Computed values

We ran PBE+D3(BJ) on a two-dimensional crystal of yttrium monochloride (R-3m, No. 166) (1 layer) and found that its calculated band gap is 0.00 eV.
When bulk BN (zincblende, F-43m) is measured, the band gap is 6.36 eV (298 K). When a (110)-oriented surface of cubic boron nitride (6.4 Å film) is calculated with DFT-PBE, the calculated band gap is 2.21 eV.
When a (11-20)-oriented surface of MgCdSSe (P3m1, No. 156) (16.7 Å film) is calculated with HSE06@PBE, the calculated band gap is 2.97 eV.
We ran HSE06@PBE on InAl2Sb3 (P3m1) and found that its calculated band gap is 1.07 eV.
We ran HSE06@PBE on CaBe2CS (P3m1, No. 156) and found that its calculated band gap is 2.16 eV.
As measured, bulk GaP0.8As0.2 (alloy, F-43m) has a band gap of 2.06 eV (polycrystal, indirect, photovoltaic and luminescence). We ran WC on a (010)-oriented surface of Ga5P4As (Cm, No. 8) (3.9 Å film) and found that its calculated band gap is 1.83 eV.
We ran DFT-PBEsol on Cd3Hg5Zn2Te10 (P1, No. 1) and found that its calculated band gap is 0.00 eV.
We ran HSE06@PBE on PtP2SnSe6 (C2, No. 5) and found that its calculated band gap is 1.08 eV.
When a (010)-oriented surface of AgAlSSe (Cc, No. 9) (8.2 Å film) is calculated with DFT-PBE, the calculated band gap is 1.74 eV.
In the lab, CaO (Fm-3m) shows a band gap of 7.0 eV. When calcia is calculated with DFT-PBEsol, the calculated band gap is 3.53 eV.
When bulk PbS0.5Se0.5 (alloy, Fm-3m) is measured, the band gap is 0.33 eV (300 K). We ran hybrid DFT (HSE06) on a (11-20)-oriented surface of Pb2SSe (R-3m, No. 166) (4.2 Å film) and found that its calculated band gap is 2.30 eV.
When TiAl4 (R-3m, No. 166) is calculated with DFT (r2SCAN), the calculated band gap is 0.00 eV.
When a film with its surfaces parallel to the (110) planes of cobalt disilicide (about 8 Å thick, with Fe for the outermost Si) is calculated with BLYP, the calculated band gap is 0.00 eV.
We ran DFT (LDA) on a sheet of ZrTiBr2 (P3m1) (1 layer) and found that its calculated band gap is 0.00 eV.
When a (010)-oriented surface of In2GaAl2P5 (Cm, No. 8) (8.0 Å film) is calculated with HSE06@PBE, the calculated band gap is 2.14 eV.
As measured, bulk GaAs0.4P0.6 (alloy, F-43m) has a band gap of 2.1 eV (300 K). We ran DFT-PBE on a (11-20)-oriented surface of Ga5P3As2 (R3m, No. 160) (7.9 Å film) and found that its calculated band gap is 1.20 eV.